DFT results

Calculations on Cu5AuSi (#166) with r2SCAN yield a net magnetic moment of 0.0 μB/atom.

Calculations on LaAgOTe (P4/nmm) with r2SCAN+rVV10 yield a density of 7.38 g/cm³, an energy above competing phases of -14 meV/atom and a cohesive energy of 5.32 eV/atom.

With r2SCAN, we obtain for Ba2Bi2O7 (#74) a calculated band gap of 0.6 eV.

Calculations on CsYHgSe3 (#63) with r2SCAN yield a volume of 32 Å³/atom. In experiments on CsYHgSe3 (Cmcm), the volume is 30.65 Å³/atom (153 K, diffraction).

Calculations on Ti2I3Cl3 (Cm) with r2SCAN+U yield a formation energy of -1.4 eV/atom.

With r2SCAN+rVV10, we obtain for Cu3PTe4 (#121) a volume of 25 Å³/atom.

With r2SCAN, we obtain for K2URuO6 (Fm-3m) a density of 6.29 g/cm³, a cohesive energy of 5.38 eV/atom and a states at Fermi level of 0.239 per eV per atom.

With r2SCAN+rVV10, we obtain for Na3AlAs2 (#72) a density of 2.88 g/cm³, an energy above competing phases of -40 meV/atom and a cohesive energy of 2.86 eV/atom. Experiment gives it a density of 2.8 g/cm³ (orthorhombic, calculated from lattice parameters, X-ray).

Calculations on KNOF2 (#62) with r2SCAN yield a net magnetic moment of 0.0 μB/atom.

Calculations on Rb2BiTaO6 (#166) with r2SCAN yield a formation energy of -2.0 eV/atom.

Calculations on TlRhSnBr6 (#143) with HSE06 yield a calculated least direct gap of 2.53 eV.

Calculations on CoMnO3 (R-3) with PBE+U yield a volume of 10 Å³/atom.

With r2SCAN+U, we obtain for Fe3SbAs2O12 (I41md) a largest altermagnetic splitting of 0.46 eV and a mean altermagnetic splitting of 0.121 eV.

With r2SCAN+rVV10, we obtain for NaBa7N2 (#187) a net magnetic moment of 0.0 μB/atom.

Calculations on SrSnN2 (#122) with HSE06 yield a calculated least direct gap of 2.18 eV.

With r2SCAN, we obtain for Cs3LiCd2Sn2 (#12) a formation energy of -0.3 eV/atom.

With r2SCAN+rVV10, we obtain for CeOBr (#194) a formation energy of -3.0 eV/atom.

With LDA, we obtain for rubidium tetrachloroplatinate(II) (#123) (compare: mixture) a volume in LDA of 28.96 Å³ per atom and a formation energy in LDA of -1.523 eV per atom.

Calculations on RbSrTe4 (#125) with r2SCAN yield a net magnetic moment of 0.0 μB/atom.

Calculations on cobalt(II) metaphosphate (#5) with r2SCAN+U yield a density of 3.06 g/cm³.

With r2SCAN+D4, we obtain for (S4)(PF6)2 (C2/m) a formation energy of -2.1 eV/atom.

With r2SCAN+rVV10, we obtain for Rb2Ag2GeSe4 (#72) a formation energy of -0.7 eV/atom.

With r2SCAN+U+rVV10, we obtain for Cs2MnPdCl6 (#63) a volume of 26 Å³/atom.

Calculations on PbI2 (Pnma) with HSE06 yield a calculated band gap of 3.0 eV. Experimentally, PbI2 (P-3m1) has a band gap of 2.53 eV (low temperature, exciton energy plus binding energy, exciton spectroscopy).

With r2SCAN, we obtain for RbKPd2F6 (P4/mmm) a calculated least direct gap of 2.15 eV.

Calculations on NaLiMg2N2 (#129) with r2SCAN yield a volume of 12 Å³/atom.

With HSE06, we obtain for BaTiN2 (#129) a volume of 16 Å³/atom.

Calculations on Tl2BaGeTe4 (#121) with r2SCAN+rVV10 yield a volume of 34 Å³/atom.

Calculations on Li2Ba (#140) with r2SCAN yield a volume of 37 Å³/atom.

With r2SCAN, we obtain for LiNdS2 (Pm) a formation energy of -2.0 eV/atom.

Calculations on double perovskite La2FeCrO6 (#148) with r2SCAN+rVV10 yield a largest atomic moment of 3.84 μB, a magnetisation of 0.20 T and a lead of parallel spins over the best other order of -65 meV per magnetic atom.

With r2SCAN, we obtain for CsBrO3 (R3m) a density of 4.30 g/cm³, an energy above competing phases of 135 meV/atom and a cohesive energy of 2.80 eV/atom.